DFT results

According to LDA, Mn3FeNi12 (P4/mmm) has an atomic volume of 10.3 Å^3/atom.
In experiments on unstrained LuN (Fm-3m), the volume is 13.53 Å³/atom (diffraction). At the LDA level, rock-salt lutetium mononitride (ε_biax = -0.8% in the (001) plane) shows an atomic volume of 12.5 Å^3/atom.
Measurements on Pd (Fm-3m) find a volume of 14.75 Å³/atom (diffraction). According to r²SCAN, tetragonal palladium (Pd) (I4/mmm, No. 139) has an atomic volume of 15.1 Å^3/atom.
According to Stillinger-Weber (force field), tetragonal ordered Cd0.5Hg0.5Te (P-4m2, No. 115) (4 GPa) has an atomic volume of 31.1 Å^3/atom.
At the GGA-PBEsol level, triclinic Li4H4SeSO10 (P1, No. 1) (-0.5% strain applied along the [100] axis) shows an atomic volume of 10.7 Å^3/atom.
According to PBE+D3, cubic LiAg2Ga (Fm-3m, No. 225) has an atomic volume of 15.4 Å^3/atom.
According to SevenNet-l3i5+D3(BJ) (machine-learned potential), In4TeSe2S (P3m1) has an atomic volume of 30.5 Å^3/atom.
According to GGA-PBEsol, cubic Cs2CdPbBr6 (Fm-3m, No. 225) (ε_biax = +2% in the (001) plane) has an atomic volume of 37.5 Å^3/atom.
According to GGA-PBEsol, tetragonal TaSbO5 (I4mm, No. 107) has an atomic volume of 18.6 Å^3/atom.
According to r²SCAN, W2O3Se3 (Cmm2) (at 4 GPa) has an atomic volume of 21.5 Å^3/atom.
At the SevenNet-l3i5 (machine-learned potential) level, tetragonal Zr2Co2In (P4/mbm, No. 127) shows an atomic volume of 17.3 Å^3/atom.
At the GFN1-xTB (tight binding) level, ZrSSe (P-6m2) (remark: doubtful: it relaxed to a cell whose proportions differ from the given one's by over 8%) shows an atomic volume of 22.4 Å^3/atom.
In experiments on unstrained AgO4I (I41/a), the volume is 14.51 Å³/atom (diffraction). According to vdW-DF, tetragonal AgO4I (I-42m, No. 121) (ε_biax = +1% in the (001) plane) has an atomic volume of 17.8 Å^3/atom.
At the LDA level, MnFe3 (C2/m) (at 2 GPa) (remark: doubtful) shows an atomic volume of 9.7 Å^3/atom.
Measurements on LaC2 (I4/mmm) at ambient pressure find a volume of 16.95 Å³/atom (diffraction). At the r²SCAN+D4 level, tetragonal lanthanum carbide (6 GPa) shows an atomic volume of 16.0 Å^3/atom.
According to PET-OMat-S (machine-learned potential), orthorhombic PdNiGe2 (Pmn21, No. 31) (+1.2% strain applied along the [010] axis) has an atomic volume of 15.2 Å^3/atom.
At the PET-OMat-S+D3(BJ) (machine-learned potential) level, orthorhombic YAl7N8 (Cmmm, No. 65) shows an atomic volume of 9.0 Å^3/atom.
Experiment gives Fe (Im-3m) a volume of 11.64 Å³/atom (10 K, diffraction). According to optB88-vdW, bcc Fe (Im-3m) has an atomic volume of 11.2 Å^3/atom.
At the PET-OMAD-S (machine-learned potential) level, monoclinic ZrNbRu2Si2 (Pm, No. 6) (8 GPa) shows an atomic volume of 14.5 Å^3/atom.
In experiments on HfSi (Pnma), the volume is 16.97 Å³/atom (diffraction). According to MACE-MPA-0 (machine-learned potential), orthorhombic hafnium monosilicide (HfSi) (Cmmm, No. 65) has an atomic volume of 17.9 Å^3/atom.
In experiments on unstrained LaPd5 (P6/mmm), the volume is 17.97 Å³/atom (diffraction). At the SCAN level, LaPd5 (P6/mmm) (+3% biaxial strain in the (0001) plane) shows an atomic volume of 18.8 Å^3/atom.
In the lab, CoF2 (P42/mnm) shows a volume of 11.69 Å³/atom (diffraction). At the PET-OMat-S (machine-learned potential) level, rutile cobalt difluoride shows an atomic volume of 12.1 Å^3/atom.
Experiment gives SrCl2 (Fm-3m) a volume of 28.30 Å³/atom (diffraction). At the RPBE level, fluorite-type strontium dichloride shows an atomic volume of 30.9 Å^3/atom.
At the LDA level, CuCo2BiO4 (C2/m) (at 10 GPa) shows an atomic volume of 10.4 Å^3/atom.